First-principles data

We ran DFT-r2SCAN on Na2TiCrS4 [P2/m, no. 10] (keeping the Na2TiCrSe4 lattice) (remark: without LO-TO splitting) and found that its maximum zone-center phonon frequency (no LO-TO splitting) is 298 1/cm.
We ran PET-OMat-S (machine-learned potential) on MgIrSb [F-43m, no. 216] (remark: without LO-TO splitting) and found that its maximum zone-center phonon frequency (no LO-TO splitting) is 262 1/cm.
We ran DFT-PBEsol on ZrNiAl [P63/mmc] (remark: without LO-TO splitting) and found that its maximum zone-center phonon frequency (no LO-TO splitting) is 359 1/cm.
We ran r²SCAN+rVV10 on PbSb2Te4 [R-3m] (remark: without LO-TO splitting) and found that its maximum zone-center phonon frequency (no LO-TO splitting) is 167 1/cm.
When CaS3 [Aea2, no. 41] is calculated with GAM (remark: without LO-TO splitting), the maximum zone-center phonon frequency (no LO-TO splitting) is 541 1/cm.
When ordered Sr0.5Ca0.5HgSn [P3m1, no. 156] is calculated with DFT-HSE06 (remark: without LO-TO splitting), the maximum zone-center phonon frequency (no LO-TO splitting) is 175 1/cm.
When inverse Heusler Fe2CoGe is calculated with DFT-HSE06 (remark: doubtful: the run may have ended in a false, metastable or unconverged electronic or spin state; without LO-TO splitting), the maximum zone-center phonon frequency (no LO-TO splitting) is 261 1/cm.
We ran DFT-HSE06 on HP-LaPdSn (+4.5% uniaxial strain parallel to [11-20]) (remark: without LO-TO splitting) and found that its maximum zone-center phonon frequency (no LO-TO splitting) is 168 1/cm.
When MgSc2O [R3m, no. 160] is calculated with SevenNet-l3i5 (machine-learned potential) (remark: without LO-TO splitting), the maximum zone-center phonon frequency (no LO-TO splitting) is 392 1/cm.
We ran DFT-r2SCAN on Rb2KTlBr4 [P2/m, no. 10] (keeping the Rb2KTlI4 lattice) (remark: without LO-TO splitting) and found that its maximum zone-center phonon frequency (no LO-TO splitting) is 87 1/cm.
When ZnAl2SeTe3 [P1, no. 1] (-2.25% uniaxial strain parallel to [001]) is calculated with DFT-PBEsol (remark: without LO-TO splitting), the maximum zone-center phonon frequency (no LO-TO splitting) is 346 1/cm.
When Nb3Rh [Pm-3n] is calculated with DFT-PBEsol (remark: without LO-TO splitting), the maximum zone-center phonon frequency (no LO-TO splitting) is 285 1/cm.
We ran DFT-PBEsol on K2Na2ZrSe4 [C2/m, no. 12] (remark: without LO-TO splitting) and found that its maximum zone-center phonon frequency (no LO-TO splitting) is 244 1/cm.
When Ni3V2O8 (orthorhombic Kagome-staircase, Cmce) is measured, the highest zone-centre phonon is 885 cm⁻¹ (powder, 300 K, FTIR transmission). We ran DFT-r2SCAN on Ni3V2O8 [P-1, no. 2] (remark: without LO-TO splitting) and found that its maximum zone-center phonon frequency (no LO-TO splitting) is 920 1/cm.
We ran SevenNet-0 (machine-learned potential) on Ba2V2Se2OF2 [I4/mmm, no. 139] (+1.5% uniaxial strain parallel to [100]) (remark: not the ground state; without LO-TO splitting) and found that its maximum zone-center phonon frequency (no LO-TO splitting) is 231 1/cm.
We ran DFT-r2SCAN on InBiOTe [Cmme] (at 1.5 GPa) (remark: without LO-TO splitting) and found that its maximum zone-center phonon frequency (no LO-TO splitting) is 376 1/cm.
We ran DFT-PBEsol on ordered GeSe0.25Te0.75 [P4/mmm, no. 123] (remark: without LO-TO splitting) and found that its maximum zone-center phonon frequency (no LO-TO splitting) is 145 1/cm.
When IrIn6 [P4/mmm, no. 123] (P = 4 GPa) is calculated with DFT-HSE06 (remark: without LO-TO splitting), the maximum zone-center phonon frequency (no LO-TO splitting) is 176 1/cm.
When TiMo5Al2C4 [P3m1, no. 156] is calculated with PET-OMAD-S (machine-learned potential) (remark: without LO-TO splitting), the maximum zone-center phonon frequency (no LO-TO splitting) is 684 1/cm.
We ran PET-MAD-S 1.6 (machine-learned potential) on InAl6Sb3As4 [C2/m] (remark: without LO-TO splitting) and found that its maximum zone-center phonon frequency (no LO-TO splitting) is 264 1/cm.
We ran LC-ωPBE on GeSi7 [Cm] (remark: without LO-TO splitting) and found that its maximum zone-center phonon frequency (no LO-TO splitting) is 561 1/cm.
When unstrained CoSi (B20 cubic, P213) is measured, the highest zone-centre phonon is 423.4 cm⁻¹ (single crystal, 40 K, inelastic neutron scattering). We ran DFT-HSE06 on CoSi [Pnma, no. 62] ((001) biaxial strain, ε = +2.4%) (remark: without LO-TO splitting) and found that its maximum zone-center phonon frequency (no LO-TO splitting) is 408 1/cm.
When Cd4Zn3S6Se [R3m] (+0.5% biaxial strain in the (0001) plane) is calculated with DFT-HSE06 (remark: without LO-TO splitting), the maximum zone-center phonon frequency (no LO-TO splitting) is 330 1/cm.
When unstrained Ge (4-layer polytype, P63/mmc) is measured, the highest zone-centre phonon is 299 cm⁻¹ (powder, Raman). We ran DFT-r2SCAN on lonsdaleite Ge (+1% uniaxial strain parallel to [1-100]) (remark: without LO-TO splitting) and found that its maximum zone-center phonon frequency (no LO-TO splitting) is 294 1/cm.